Computed values

Calculations on PdTaGe (No. 129) with r2SCAN yield a calculated band gap of 0.00 eV.

As measured, Ge (Fd-3m) has a volume of 22.64 Å³/atom (298 K, diffraction). Calculations on 4H-germanium (No. 194) with GFN1-xTB (tight binding) yield a volume of 24.4 Å³ per atom.

With MACE-MPA-0 (machine-learned potential), we obtain for ordered Ta0.5Nb0.5W (No. 10) (uniaxial [010] strain of -3%) an energy relative to the unstrained cell of 11.59 meV/atom and a uniaxial stress, positive in tension of -7.191 GPa.

With PBE, we obtain for Ta2PtCu (P4/mmm) a density of 15.92 g/cm³, a mean distance to the nearest neighbour of 2.756 Å, a lattice constant a of 3.411 Å, a lattice constant c of 5.564 Å and a mean distance from the Ta site to its 14 nearest neighbours of 2.963 Å.

With PBE+D3, we obtain for CdHgBe2S4 (P3m1) a volume of 19.4 Å³ per atom.

With PET-OMat-S (machine-learned potential), we obtain for Sn2Cu3Ni3 (No. 25) a shear modulus (Hill average) of 44.32 GPa, a Young's modulus (Hill average) of 120.0 GPa, a Poisson's ratio (Hill average) of 0.354, a longitudinal speed of sound in a polycrystal of 4.604 km/s, a transverse speed of sound in a polycrystal of 2.191 km/s and an elastic Debye temperature of 307.5 K.

Calculations on Tl2BrI (P4/mmm) with GW (G0W0@LDA) yield a calculated smallest direct gap of 2.466 eV.

Calculations on marcasite-type FeP2 (Pnnm) with r2SCAN yield a hole mass (harmonic mean over directions) of 1.679 m_e, a shear modulus (Hill average) of 170.3 GPa, a Young's modulus (Hill average) of 393.6 GPa, a Poisson's ratio (Hill average) of 0.156 and a longitudinal speed of sound in a polycrystal of 8.967 km/s.

With PBEsol, we obtain for ordered MgTi0.5Hf0.5O3 (No. 146) (lattice parameters set to Mg2TiGeO6 values) a lowest optical phonon at the zone centre (negative if imaginary) of 177.5 cm⁻¹, a mean electronic relative permittivity of 4.366, a long-wavelength refractive index (mean over directions) of 2.090 and a birefringence (extraordinary less ordinary index) of -0.197.

Calculations on a 2D form of Ga5InTe6 (biaxially strained in plane by +2.4%) with LDA yield an electron affinity of 3.88 eV.

With MACE-MPA-0 (machine-learned potential), we obtain for Sn2CGe (No. 186) ((0001) plane strained biaxially by -1%) a volume of 22.0 Å³ per atom.

With HSE06@PBE, we obtain for GeSiO4 (C2) (-4.5% uniaxial strain along [001], other dimensions held) a calculated band gap of 6.23 eV.

Calculations on PdFe2 (No. 187) with SevenNet-l3i5 (machine-learned potential) yield an elastic constant C44 of 48.68 GPa, a Poisson's ratio (Hill average) of 0.372, a longitudinal speed of sound in a polycrystal of 5.198 km/s, a transverse speed of sound in a polycrystal of 2.347 km/s and an elastic Debye temperature of 330.8 K.

Calculations on Ru3Mo (No. 156) with r2SCAN yield a density of states within about 0.4 eV of the Fermi level of 0.883 states/eV per atom.

Calculations on fluorite-type magnesium dihydride with LDA (remark: doubtful: it includes the strain energy of another functional's geometry) yield an energy relative to the rutile structure of 91.05 meV/atom.

Calculations on Bi3AsO7 (No. 2) with SevenNet-l3i5 (machine-learned potential) yield a volume of 14.6 Å³ per atom.